{"compound": "K2NiF4-type Ca2GeO4", "space_group": "I4/mmm", "measured": "Ca2GeO4 (Pnma): volume 14.46 Å³/atom (295 K, diffraction)", "method": "SCAN", "mean atomic volume [A^3/atom]": 11.7}
{"compound": "rhombohedral V₃Mo₂", "space_group": "R-3m", "system": "+1.5% uniaxial strain along [11-20]", "method": "PBEsol", "mean atomic volume [A^3/atom]": 13.9}
{"compound": "monoclinic Mg₂GeSiO₆", "space_group": "Cc", "method": "PBEsol", "mean atomic volume [A^3/atom]": 10.5}
{"compound": "orthorhombic Cu₃MnSe₂S₂", "space_group": "Cmm2", "method": "r2SCAN", "mean atomic volume [A^3/atom]": 20.7}
{"compound": "cubic BaLaPt₄", "space_group": "F-43m", "method": "WC", "mean atomic volume [A^3/atom]": 20.0}
{"compound": "Mg2HfGa", "space_group": "P4/mmm", "method": "SCAN+rVV10", "mean atomic volume [A^3/atom]": 18.6}
{"compound": "monoclinic KLiMnO₂", "space_group": "C2/m", "system": "spins alternating (010) planes", "method": "HISS", "mean atomic volume [A^3/atom]": 13.5}
{"compound": "rhombohedral Mg₂Hg₃Zn₂Te₇", "space_group": "R3m", "system": "-0.75% biaxial strain in the (10-10) plane", "method": "PBEsol", "mean atomic volume [A^3/atom]": 32.1}
{"compound": "monoclinic C₅H₄N₂O₂", "space_group": "P2₁/m", "system": "at 2 GPa", "measured": "C5H4N2O2 (P21/m) at ambient pressure: volume 10.17 Å³/atom (293 K, diffraction)", "method": "rVV10", "mean atomic volume [A^3/atom]": 8.8}
{"compound": "tetragonal Hf₂Fe₂RhPdAl₂", "space_group": "P-4m2", "method": "PET-OMat-S (machine-learned potential)", "mean atomic volume [A^3/atom]": 14.8}
{"compound": "tetragonal ScZr₃Cu₄", "space_group": "I4/mmm", "system": "I4/mmm order with 42% unlike pairs", "method": "PBEsol", "mean atomic volume [A^3/atom]": 16.7}
{"compound": "HfZr4N5", "space_group": "I4/mmm", "system": "+2.25% biaxial strain in the (110) plane", "method": "r2SCAN", "mean atomic volume [A^3/atom]": 12.4}
{"compound": "tetragonal Ta₄OsFe₃", "space_group": "P4/mmm", "method": "HSE06", "remark": "doubtful", "mean atomic volume [A^3/atom]": 15.3}
{"compound": "double perovskite Ba₂CdWO₆", "space_group": "Fm-3m", "method": "r2SCAN", "mean atomic volume [A^3/atom]": 14.7}
{"compound": "CdGa4Se7", "space_group": "C2/c", "method": "SevenNet-0+D3(BJ) (machine-learned potential)", "mean atomic volume [A^3/atom]": 25.8}
{"compound": "orthorhombic CuAlSTe", "space_group": "Pmm2", "method": "PBEsol", "remark": "doubtful: it relaxed to a cell whose proportions differ from the given one's by over 8%", "mean atomic volume [A^3/atom]": 22.2}
{"compound": "rhombohedral TiTa₅Ge₃", "space_group": "R3", "method": "HSE06", "mean atomic volume [A^3/atom]": 17.9}
{"compound": "monoclinic InAl₃STe₅", "space_group": "Cm", "system": "at 1.5 GPa", "method": "rVV10", "mean atomic volume [A^3/atom]": 29.3}
{"compound": "hexagonal Y₃PdNiCuSi₃", "space_group": "P-6", "method": "SevenNet-0 (machine-learned potential)", "mean atomic volume [A^3/atom]": 18.0}
{"compound": "cubic ZnRh₇", "space_group": "Fm-3m", "method": "HSE06", "mean atomic volume [A^3/atom]": 13.5}
{"compound": "cubic Ba₂LaCoO₆", "space_group": "Fm-3m", "method": "PBEsol", "mean atomic volume [A^3/atom]": 14.3}
{"compound": "tetragonal SrZrN₂", "space_group": "I-42d", "method": "r2SCAN-L", "mean atomic volume [A^3/atom]": 17.9}
{"compound": "C14H4Te12", "space_group": "P-1", "system": "at 3 GPa", "method": "HSE06+D3(BJ)", "mean atomic volume [A^3/atom]": 17.2}
{"compound": "rhombohedral Mn₂CrGeS₆", "space_group": "R3", "method": "PBEsol", "mean atomic volume [A^3/atom]": 15.6}
{"compound": "MnP-type MoAs", "space_group": "Pnma", "system": "+0.75% uniaxial strain along [010]", "method": "PET-MAD-S 1.6 (machine-learned potential)", "mean atomic volume [A^3/atom]": 16.4}
{"compound": "tetragonal RuCo₃CuAl₃", "space_group": "P4mm", "method": "r2SCAN", "mean atomic volume [A^3/atom]": 12.3}
{"compound": "triclinic C₃₄H₄₂N₆NiS₄", "space_group": "P-1", "system": "at 2 GPa", "measured": "C34H42N6NiS4 (P-1) at ambient pressure: volume 10.96 Å³/atom (296 K, diffraction)", "method": "rVV10", "remark": "doubtful: the cell isn't fully relaxed", "mean atomic volume [A^3/atom]": 8.8}
{"compound": "trigonal Mn₂Ir₃Ge", "space_group": "P-3m1", "system": "at 6 GPa", "method": "PBEsol", "mean atomic volume [A^3/atom]": 13.4}
{"compound": "monoclinic Au₂CuSn₄", "space_group": "C2/m", "system": "at 2 GPa", "method": "PET-OMAD-S (machine-learned potential)", "mean atomic volume [A^3/atom]": 21.5}
{"compound": "cubic BaIn", "space_group": "Pm-3m", "method": "PET-OMat-S (machine-learned potential)", "mean atomic volume [A^3/atom]": 39.2}
{"compound": "triclinic Li₂HgSiSe₃Te", "space_group": "P1", "system": "P1 order with 50% unlike pairs", "method": "MACE-MPA-0 (machine-learned potential)", "mean atomic volume [A^3/atom]": 26.6}
{"compound": "Li6TaBiO8", "space_group": "Fmm2", "system": "-3% uniaxial strain along [010]", "method": "PBEsol", "mean atomic volume [A^3/atom]": 9.6}